First-principles data

When Ba2BiInS5 [Cmc21] is calculated with r2SCAN, the mean atomic volume is 27.7 Å³/atom. Experimentally, it has a volume of 27.36 Å³/atom (293 K, diffraction).
We ran r2SCAN on Mn3CoFe6Ni6 [I4mm] (+3% uniaxial strain along [001], other dimensions held) and found that its net spin moment is 2.11 μ_B/atom.
We ran OFR2 on RbAuTeSe2 [C2/c, #15] and found that its E_f is -0.49 eV per atom.
We ran mBEEF on C54 TiGe2 and found that its theoretical band gap is 0.00 eV. As measured, it has a band gap of 0 eV (metallic, no gap).
When NiAg8In5 [Amm2, #38] (at 10 GPa) is calculated with PBEsol, the density of states N(E) averaged over approximately EF ± 0.4 eV is 0.312 states/eV per atom.
We ran PBEsol on Co4PtNi4 [I4/mmm, #139] (ε_[100] = -1.2%, uniaxial) and found that its net spin moment is 1.05 μ_B/atom.
When TaS [P63/mmc, #194] is calculated with HSE06, the theoretical band gap is 0.00 eV.
When NbW2MoS8 [P3m1] (+1.2% uniaxial strain along [1-100]) is calculated with N12, the density of states N(E) averaged over approximately EF ± 0.4 eV is 0.202 states/eV per atom.
We ran r²SCAN+D3(BJ) on C5H4N2O3S2 [P-1, #2] and found that its mean atomic volume is 10.8 Å³/atom. In experiments on it, the volume is 11.38 Å³/atom (293 K, diffraction).
When LaAs2O4I [P4/mmm, #123] is calculated with HSE06, the theoretical band gap is 0.00 eV.
We ran LAK on BaCa2Zn2CdSn [R3m, #160] and found that its density of states N(E) averaged over approximately EF ± 0.2 eV is 0.626 states/eV per atom.
We ran PBEsol on AgTaF6 [P42/mcm, #132] and found that its mean atomic volume is 14.8 Å³/atom. When AgTaF6 (P42/mcm) is measured, the volume is 14.98 Å³/atom (diffraction).
We ran PBEsol on beta-Y2NCl3 (ε_[010] = +2.4%, uniaxial) and found that its mean atomic volume is 22.4 Å³/atom. Measurements on unstrained Y2NCl3 (C2/m) find a volume of 21.86 Å³/atom (diffraction).
We ran rVV10 on C18H10Cl2O2S2 [P-1, #2] and found that its theoretical smallest valence-to-conduction band gap at the same k-point is 1.245 eV. In the lab, it shows an optical gap of 2.08 eV (295 K, optical spectroscopy).
When SrPtSn2Ge [I4mm, #107] is calculated with RPA@r²SCAN, the E_f is -0.62 eV per atom.
We ran PBEsol on HfNb2MoC4 [C2/m, #12] (ε_[001] = +1.5%, uniaxial) and found that its mean atomic volume is 11.1 Å³/atom.
We ran PBEsol on SiSn [P63mc, #186] and found that its median energy of optical excitations is 2.998 eV and its ΔE (vs. P3m1 phase) is 0.89 meV atom⁻¹.
When Zr6FeHg5 [Immm, #71] is calculated with LDA, the theoretical band gap is 0.00 eV.
When ferberite (FeWO4) (+2.25% (001) biaxial strain) is calculated with PBEsol, the density of states N(E) averaged over approximately EF ± 0.4 eV is 0.468 states/eV per atom, the electron spin polarization in an energy window around EF is -99.86 %, the largest atomic spin magnetic moment is 3.554 μB, the elastic strain energy is 8.080 meV atom⁻¹ and the avg. in-plane stress (+ = tension) is 5.571 GPa. Experiment gives unstrained FeWO4 (P2/c) an ordered moment of 4.75 μB (for Fe, 30 K, neutron powder diffraction).
We ran SOGGA on Pb3SnS4 [C2/m] (C2/m order with 46% unlike pairs) and found that its mean atomic volume is 24.8 Å³/atom.
When CsNa2Bi [Fm-3m, #225] is calculated with HSE06, the effective mass of electrons is 0.05 m_0.
When Tl2MnSnTe4 [I-42m] is calculated with HSE06, the VRH shear modulus G is 11.82 GPa, the polycrystalline Young's modulus (Hill) is 29.78 GPa, the largest atomic spin magnetic moment is 4.641 μB, the ν_VRH is 0.259, the polycrystalline longitudinal sound velocity is 2.314 km/s and the aggregate shear-wave velocity VS is 1.319 km/s.
We ran HSE06 on Ag2Ni2TeO6 [C2/m, #12] and found that its largest atomic spin magnetic moment is 1.714 μB.
We ran PBEsol on Mg2Lu2Pt3 [R-3m, #166] and found that its density of states N(E) averaged over approximately EF ± 0.2 eV is 0.479 states/eV per atom.